DFT results

[r2SCAN meta-GGA] TlAlSSe [R3m], +0.75% biaxial strain in the (0001) plane: theoretical lowest direct band-gap energy E_dir = 1.560 eV
[revPBE] T2-MgAl2C2 [P-3m1]: V/N = 11.8 Å3/atom [experiment: volume = 11.49 Å³/atom (298 K, diffraction)]